DFT results

Calculations on BiCdBaH (space group P4/nmm) (cell parameters taken from BaCdBiF) with SevenNet-l3i5 (machine-learned potential) yield a compression modulus of 33 GPa.

Calculations on Y$_2$Si$_2$O$_7$ (space group P2$_1$/m) (-1% (010) biaxial strain) with r2SCAN meta-GGA yield a ΔE vs. the undeformed cell of 1.657 meV/atom and a ⟨σ$_∥$⟩ (tension positive) of -1.818 GPa.

Calculations on IrRuO$_4$ (space group Cmmm) (uniaxial [010] strain of +1%) with PET-OMat-S (machine-learned potential) yield a ΔE vs. the undeformed cell of 1.316 meV/atom and a longitudinal stress in uniaxial tension (+) or compression (−) of 3.874 GPa.

With r2SCAN meta-GGA, we obtain for orthorhombic Cr$_2$B a lattice parameter a of 4.189 Å, a length of lattice vector b of 7.293 Å, a c-axis length of 14.51 Å, a density of 6.882 g/cm^3, an average nearest-neighbour interatomic distance of 2.154 Å and a distance from boron to the closest atom in its first coordination shell of 2.103 Å. Measurements on it find a = 4.261, b = 7.402, c = 14.704 Å (powder, X-ray diffraction, on the paper's own axes) and a density of 6.53 g/cm³ (orthorhombic, calculated from lattice constants).

Calculations on CrHf$_2$Si$_2$ (space group C2/m) (ferromagnetic) with DFT-LDA (remark: doubtful: it includes the strain energy of another functional's geometry) yield a formation energy of -0.65 eV atom⁻¹.

Calculations on Al$_2$Cu$_2$PtIrTi$_2$ (space group P-4m2) with PET-OMat-S (machine-learned potential) yield a modulus of rigidity (Hill average) of 40.67 GPa, a Hill Young's modulus E$_H$ of 112.9 GPa, a C$_{11}$ of 261.8 GPa, a C$_{12}$ of 79.79 GPa, a C$_{13}$ of 159.1 GPa and a C$_{33}$ of 183.6 GPa.

With DFT (PBEsol), we obtain for PdV$_5$ (space group C2/m) (biaxially strained by -2.25% in the (001) plane, cell otherwise fixed) a calculated E$_{gap}$ of 0.00 eV.

With mBEEF, we obtain for Ga$_2$Hf$_5$C$_3$ (space group R-3m) (remark: doubtful: it includes the strain energy of another functional's geometry) a formation energy of -0.90 eV atom⁻¹.

Calculations on GaScHf$_4$N$_2$ (space group P-6m2) with MS1 yield a calculated E$_{gap}$ of 0.00 eV.

With WC, we obtain for Au$_3$La$_3$AsP$_2$H$_3$ (space group R3) a conduction-band effective mass of 0.16 mₑ.

Calculations on ZrCuAl (space group P-62m) with DFT (PBEsol) yield a density of states within about 0.2 eV of the Fermi energy of 0.439 states/eV per atom, a modulus of rigidity (Hill average) of 73.95 GPa, a Hill Young's modulus E$_H$ of 187.2 GPa, a C$_{11}$ of 215.2 GPa, a C$_{12}$ of 81.88 GPa and a C$_{13}$ of 103.7 GPa.

Calculations on Al2TaC2 (space group C2/m) (C2/m order) with HSE06 hybrid DFT yield a density of states within about 0.4 eV of the Fermi energy of 0.236 states/eV per atom.

With mBJ, we obtain for HgZnCdMgTe$_4$ (space group Pmm2) (uniaxial [010] strain of +2%) a harmonic average of the effective mass of holes over crystal directions of 0.342 mₑ.

Calculations on CrCdSi$_4$O$_{10}$ (space group P4/ncc) with DFT (PBEsol) yield a calculated E$_{gap}$ of 1.08 eV.

With DFT (PBEsol), we obtain for Sn$_2$Ir (space group Fm-3m) a formation energy of -0.31 eV atom⁻¹.

With MACE-MPA-0 (machine-learned potential), we obtain for GaRh$_5$P (space group P4/mmm) a softest optical mode frequency at q = 0 (negative if unstable) of 80.70 cm-1.